DFT-PBEsol gives Al2PAs (space group P3m1) an atomic volume of 21.7 Å³/atom.
PET-OMat-S (machine-learned potential) predicts that macedonite (TiPbO3) (remark: doubtful: it relaxed to a cell whose proportions differ from the given one's by over 8%) has an atomic volume of 14.0 Å³/atom. Measurements on it find a volume of 12.62 Å³/atom (298 K, diffraction).
DFT-PBEsol gives cubic V (space group Im-3m) an atomic volume of 13.0 Å³/atom. In experiments on V (Im-3m), the volume is 13.72 Å³/atom (diffraction).
DFT (r2SCAN) gives Li2PtGa (space group F-43m) an atomic volume of 13.7 Å³/atom. When Li2PtGa (F-43m) is measured, the volume is 13.97 Å³/atom (diffraction).
DFT (r2SCAN) gives D022 VAl3 (space group I4/mmm) (+3% biaxial strain in the (001) plane) an atomic volume of 15.1 Å³/atom.
r2SCAN+D3(BJ) predicts that zinc-blende Sn0.5Ge0.5 ((001) biaxial strain, ε = +1.6%) has an atomic volume of 28.8 Å³/atom.
DFT (r2SCAN) predicts that ε-ZrH2 ([100] axis strained uniaxially by -1.2%) has an atomic volume of 9.1 Å³/atom. Measurements on unstrained ZrH2 (I4/mmm) find a volume of 9.09 Å³/atom (diffraction).
DFT (r2SCAN) gives zinc-blende BAs an atomic volume of 13.7 Å³/atom. As measured, it has a volume of 13.63 Å³/atom (diffraction).
PBE+D3 predicts that zinc-blende GaSb (space group F-43m) (+2.4% biaxial strain in the (001) plane) has an atomic volume of 30.1 Å³/atom.
DFT (r2SCAN) gives AlB2-type ZrB2 ([11-20] axis strained uniaxially by +0.8%) an atomic volume of 10.3 Å³/atom. In the lab, unstrained ZrB2 (P6/mmm) shows a volume of 10.18 Å³/atom (diffraction).
DFT (r2SCAN) predicts that trigonal Al2CaSi2 (space group P-3m1) has an atomic volume of 21.1 Å³/atom. As measured, it has a volume of 21.11 Å³/atom (diffraction).
DFT-PBEsol gives alpha-alane (AlH3) ((0001) biaxial strain, ε = +0.75%) an atomic volume of 8.1 Å³/atom. When unstrained AlH3 (Pnnm) is measured, the volume is 9.52 Å³/atom (293 K, diffraction).
DFT (LDA) predicts that fcc Au has an atomic volume of 16.9 Å³/atom. In experiments on it, the volume is 16.96 Å³/atom (diffraction).
WC gives frankdicksonite (BaF2) ((111) biaxial strain, ε = -2%) an atomic volume of 19.2 Å³/atom. Experimentally, unstrained BaF2 (Fm-3m) has a volume of 19.86 Å³/atom (diffraction).
PET-OMAD-S (machine-learned potential) predicts that tetragonal Ge2Si (space group I4_1/amd) has an atomic volume of 21.7 Å³/atom.
DFT (LDA) gives NaCl-type NaBr (under 1.5 GPa pressure) an atomic volume of 23.2 Å³/atom. Experiment gives NaBr (Fm-3m) at ambient pressure a volume of 26.64 Å³/atom (diffraction).
DFT-PBEsol gives tetragonal GaBAs2 (space group P-4m2) ((001) biaxial strain, ε = -1%) an atomic volume of 17.7 Å³/atom.
DFT-PBEsol predicts that BN (space group F-43m) (+1.5% uniaxial strain along [110]) has an atomic volume of 5.9 Å³/atom. Experimentally, unstrained BN (F-43m) has a volume of 5.91 Å³/atom (diffraction).
DFT-PBEsol predicts that cubic C (space group Fd-3m) ((001) biaxial strain, ε = +1.6%) has an atomic volume of 5.8 Å³/atom. As measured, unstrained C (Fd-3m) has a volume of 5.67 Å³/atom (diffraction).
PET-MAD-S 1.6 (machine-learned potential) predicts that tetragonal ordered Al0.5In0.5 (space group P4/mmm) (remark: doubtful: it relaxed to a cell whose proportions differ from the given one's by over 8%) has an atomic volume of 20.8 Å³/atom.
DFT-PBEsol gives bcc Ta an atomic volume of 17.7 Å³/atom. Measurements on Ta (Im-3m) find a volume of 18.01 Å³/atom (diffraction).
RPBE gives cubic K (space group Im-3m) an atomic volume of 67.6 Å³/atom. Measurements on it find a volume of 75.62 Å³/atom (diffraction).
SevenNet-l3i5 (machine-learned potential) gives rock-salt ScS (space group Fm-3m) an atomic volume of 17.8 Å³/atom. In experiments on it, the volume is 17.23 Å³/atom (diffraction).
DFT (r2SCAN) predicts that SrNa (space group Pm-3m) has an atomic volume of 46.8 Å³/atom.